Simulation summary

[r2SCAN+SOC] cesium hexafluoroaurate(V) [R-3m, no. 166], (0001)-plane biaxial strain: -1%: strain energy Es = 0.517 meV per atom, mean in-plane stress (negative in compression) = -0.460 GPa
[PET-OMAD-S (machine-learned potential)] MgZn4S5 [R3m, no. 160], at the lattice parameters of MgCd4S5 (remark: without LO-TO splitting): highest optical phonon frequency at Γ = 316 cm⁻¹
[r2SCAN+D3(BJ)] Ga2GeS [I-42d, no. 122]: volume = 21.7 Å3/atom
[PBEsol] alpha-tellurium(IV) oxide [P41212, no. 92], (110)-plane biaxial strain: -2%: minimum optical phonon frequency ω_min at the Γ point (imaginary modes negative) = 65.76 cm⁻¹, mean electronic dielectric constant ε∞ = 6.312, zero-frequency electronic refractive index (directional average) = 2.512 [observed: unstrained TeO2 (P41212): refractive index 2.26 (at 633 nm); unstrained TeO2 (alpha, tetragonal paratellurite, P41212): electronic permittivity 5.38 (single crystal, along c, 300 K, FT-IR reflectance)]
[HISS] LaCuIn2Si [Imm2, no. 44]: computed Eg = 0.00 eV
[rMS-RPBEl] Si4GeC3 [P-43m], +0.8% biaxial strain in the (001) plane: volume = 13.0 Å3/atom
[SevenNet-l3i5+D3(BJ) (machine-learned potential)] InBrCl2 [P1]: formation energy per atom = -1.19 eV per atom
[optB88-vdW] Ga3AlP4 [Pmm2, no. 25]: computed Eg = 1.68 eV
[MACE-MPA-0 (machine-learned potential)] TlSe-type InGaTe2, under 1 GPa pressure: volume = 30.2 Å3/atom
[AFQMC] wurtzite gallium monophosphide: cohesive energy = 3.758 eV per atom [observed: GaP (F-43m): cohesive energy 3.56 eV per atom]
[SOGGA] In3GaPSb3 [Pm, no. 6], [001], [010] shear strain component = +3%: strain energy Es = 2.077 meV per atom, shear stress τ = 0.747 GPa
[r2SCAN+D4] Ca2AsN3 [Cmc21, no. 36]: hole conductivity effective mass (directional harmonic mean) = 2.648 m₀